Simulation summary

YNbO4 (P2/c)
functional: HSE06@PBE
computed band gap: 5.39 eV
observed: YNbO4 (monoclinic fergusonite, C2/c): band gap = 4.55 eV (powder, UV-vis diffuse reflectance)

ordered Cd0.25Mg0.75S (Cm)
functional: PBEsol
mean electron mass: 0.23 electron masses